Calculated properties

HSE06 run on LiZn2GaSe4 in I-42m, No. 121 finished: calculated minimum vertical gap between the valence and conduction bands = 2.75 eV
HSE06 run on ordered Mg0.25Cd0.5Zn0.25Te in I-4, No. 82 finished: calculated minimum vertical gap between the valence and conduction bands = 2.14 eV, calculated band gap with SOC = 1.85 eV
HSE06 run on In2Te5(II) in C2/c finished: calculated minimum vertical gap between the valence and conduction bands = 1.58 eV
HSE06+D3 run on defect chalcopyrite ZnGa2S4 in I-4, No. 82 finished: calculated minimum vertical gap between the valence and conduction bands = 3.69 eV, calculated band gap with SOC = 3.65 eV, mass per unit volume = 3.92 g cm⁻³, energy above the convex hull of competing phases = -33 meV atom⁻¹ [measured: density 3.8 g/cm³ (thiogallate)]
HSE06 run on Al4CO4 in Cmc21, No. 36 finished: calculated minimum vertical gap between the valence and conduction bands = 5.34 eV
HSE06 run on PtSc7Mo12O48 in P1, No. 1 finished: calculated minimum vertical gap between the valence and conduction bands = 2.42 eV
HSE06 run on CdHCl3 in P21, No. 4 finished: calculated minimum vertical gap between the valence and conduction bands = 5.26 eV
HSE06 run on AgCdAlTe3 in P-4, No. 81 finished: calculated minimum vertical gap between the valence and conduction bands = 1.74 eV
HSE06 run on Ho2SnI2 in R-3m, No. 166 (remark: 4f levels left out) finished: calculated minimum vertical gap between the valence and conduction bands = 0.83 eV
HSE06 run on K2Y2B2P4O16(OH)2 in P-1 finished: calculated minimum vertical gap between the valence and conduction bands = 7.55 eV
r²SCAN run on CaRh2O4 in Pnma, No. 62 finished: calculated minimum vertical gap between the valence and conduction bands = 1.22 eV
HSE06 run on ordered Ge0.5Si0.5S2 in P21/c, No. 14 finished: calculated minimum vertical gap between the valence and conduction bands = 3.44 eV, calculated band gap with SOC = 3.44 eV
r²SCAN run on CuGa3As2Se2 in P-4m2, No. 115 finished: calculated minimum vertical gap between the valence and conduction bands = 0.30 eV
HSE06 run on TlTbSe2 in R-3m (remark: 4f levels left out) finished: calculated minimum vertical gap between the valence and conduction bands = 2.51 eV
HSE06 run on Ag2HgSnTeS3 in Cm, No. 8 finished: calculated minimum vertical gap between the valence and conduction bands = 0.66 eV
HSE06 run on Ba2CdTeO6 in Fm-3m, No. 225 finished: calculated minimum vertical gap between the valence and conduction bands = 2.97 eV [measured: Ba2CdTeO6 (I4/m): band gap 3.3 eV (powder, diffuse reflectance)]
HSE06 run on BaSn2O5 in Pnma, No. 62 finished: calculated minimum vertical gap between the valence and conduction bands = 3.53 eV, calculated band gap with SOC = 3.44 eV, mass per unit volume = 6.32 g cm⁻³, energy above the convex hull of competing phases = 63 meV atom⁻¹
HSE06+D3 run on GaSe2 in P-1, No. 2 finished: calculated minimum vertical gap between the valence and conduction bands = 1.42 eV, calculated band gap with SOC = 1.32 eV, mass per unit volume = 5.21 g cm⁻³, energy above the convex hull of competing phases = 88 meV atom⁻¹
HSE06 run on CdAl4Sb4S in R3m, No. 160 finished: calculated minimum vertical gap between the valence and conduction bands = 1.34 eV, calculated band gap with SOC = 1.13 eV
HSE06 run on CdGeO3 ilmenite finished: calculated minimum vertical gap between the valence and conduction bands = 3.52 eV
HSE06 run on BaGa12O19 in P63mc, No. 186 finished: calculated minimum vertical gap between the valence and conduction bands = 4.14 eV, calculated band gap with SOC = 4.10 eV, mass per unit volume = 6.31 g cm⁻³, energy above the convex hull of competing phases = 11 meV atom⁻¹
HSE06 run on BaGa4Se7 in Pc finished: calculated minimum vertical gap between the valence and conduction bands = 2.57 eV, calculated band gap with SOC = 2.47 eV [measured: band gap 2.91 eV (80 K)]
HSE06 run on ordered CaHg0.5Zn0.5S2 in I-42m, No. 121 finished: calculated minimum vertical gap between the valence and conduction bands = 2.66 eV
HSE06 run on LiLa2SbO6 in P21/c finished: calculated minimum vertical gap between the valence and conduction bands = 6.29 eV
HSE06 run on Ti2VO6 in P42/mnm finished: calculated minimum vertical gap between the valence and conduction bands = 2.80 eV, mass per unit volume = 4.44 g cm⁻³, energy above the convex hull of competing phases = 46 meV atom⁻¹
HSE06 run on CaSn4Te5 in I4/mmm, No. 139 finished: calculated minimum vertical gap between the valence and conduction bands = 0.59 eV, calculated band gap with SOC = 0.38 eV
HSE06 run on luzonite-type In0.25Ga0.75P finished: calculated minimum vertical gap between the valence and conduction bands = 2.09 eV, calculated band gap with SOC = 2.05 eV
HSE06 run on MgHfN2 in I41/amd finished: calculated minimum vertical gap between the valence and conduction bands = 1.78 eV, calculated band gap with SOC = 1.72 eV
HSE06 run on tetragonal CaTiO3 finished: calculated minimum vertical gap between the valence and conduction bands = 3.90 eV [measured: CaTiO3 (orthorhombic perovskite, Pnma): smallest direct gap 3.5 eV (Gamma-Gamma, approximate)]
HSE06 run on wurtz-stannite Cu2ZnSiS4 finished: calculated minimum vertical gap between the valence and conduction bands = 2.67 eV [measured: smallest direct gap 3.48 eV (wurtz-stannite, single crystal, E parallel to c, extrapolated to 0 K, piezoreflectance)]
r2SCAN+U run on ErV3O9 in C2/c, No. 15 (remark: 4f levels left out) finished: calculated minimum vertical gap between the valence and conduction bands = 3.19 eV
HSE06 run on MgIn2GeN4 in I-42m finished: calculated minimum vertical gap between the valence and conduction bands = 1.95 eV